Simulation summary

According to DFT (r2SCAN), Ti2TaPd3Ge3 [Amm2] has a DOS near E_F (about ±0.2 eV) of 0.447 states/eV per atom.
At the DFT (PBEsol) level, a 2D form of Nb₂Se₃S (+0.75% equibiaxial in-plane strain) shows a WF of 5.7 eV.
According to DFT (PBE), gamma-TiCu (at 6 GPa) has a theoretical E_gap of 0.0 eV.
At the DFT (PBE) level, Cr3Si-type V₃Ge shows an atomic volume of 14 Å³ per atom. As measured, it has a volume of 13.61 Å³/atom (diffraction).